DFT results

HSE run on Mg2CdHgTe4 (I-4, no. 82) finished: average volume per atom = 34.5 Å³/atom
r²SCAN run on MoSi2-type Ti2Pd (I4/mmm, no. 139), biaxially strained by -4.5% in the (100) plane finished: average volume per atom = 15.3 Å³/atom [expt.: unstrained Ti2Pd (I4/mmm): volume = 16.00 Å³/atom (diffraction)]
r²SCAN run on alpha-Zn2V2O7 (C2/c) finished: average volume per atom = 13.2 Å³/atom [expt.: Zn2V2O7 (C2/m): volume = 12.71 Å³/atom (diffraction)]
HSE03 run on V2Co (I4/mcm, no. 140) finished: average volume per atom = 12.2 Å³/atom
CHGNet 0.3.0 (machine-learned potential) run on Heusler Co2MnSb (Fm-3m), at 1.5 GPa finished: average volume per atom = 13.4 Å³/atom
r²SCAN run on YCuIn (P6_3/mmc, no. 194) finished: average volume per atom = 21.5 Å³/atom
GGA-PBEsol run on Ca3YPt4Cd2 (C2, no. 5) finished: average volume per atom = 21.6 Å³/atom
GGA-PBEsol run on Hf3VP4 (P3m1, no. 156) finished: average volume per atom = 16.5 Å³/atom
PET-OMat-S (machine-learned potential) run on TlScF6 (R-3) finished: average volume per atom = 17.1 Å³/atom
r²SCAN run on Cs2BiOF5 (I4mm, no. 107) finished: average volume per atom = 22.6 Å³/atom
r2SCAN+D3(BJ) run on NaPt2Se3 (R-3m) finished: average volume per atom = 22.3 Å³/atom
GGA-PBEsol run on Zn3S2Se (Cmc2_1, no. 36) finished: average volume per atom = 20.2 Å³/atom
r²SCAN run on Al4BAs3Sb2 (R3m) finished: average volume per atom = 23.7 Å³/atom
GGA-PBEsol run on AlBP2 (Pmn2_1, no. 31) finished: average volume per atom = 15.5 Å³/atom
MACE-MPA-0 (machine-learned potential) run on CuHg2ScTe4 (Cm, no. 8) finished: average volume per atom = 34.1 Å³/atom
HSE run on ZrPt2Zn (Fm-3m) finished: average volume per atom = 16.6 Å³/atom